{"compound": "YbCa", "space_group": "Pmmn", "system": "uniaxially strained by -1.5% along [100]", "method": "PET-OMat-S (machine-learned potential)", "remark": "doubtful: it relaxed to a cell whose proportions differ from the given one's by over 8%", "volume [Å³/atom]": 34.8}
{"compound": "ordered InP0.25Sb0.75", "space_group": "Cm", "system": "+0.8% (010) biaxial strain", "method": "PET-OMAD-S+D3(BJ) (machine-learned potential)", "volume [Å³/atom]": 31.2}
{"compound": "ZrO2 (zirconia)", "space_group": "C2/m", "method": "PBEsol", "volume [Å³/atom]": 14.7, "expt.": "ZrO2 (P21/c): volume 11.72 Å³/atom (diffraction)"}
{"compound": "Te (tellurium)", "space_group": "P4/mmm", "method": "r2SCAN+D3(BJ)", "volume [Å³/atom]": 31.7, "expt.": "Te (P3121): volume 34.00 Å³/atom (diffraction)"}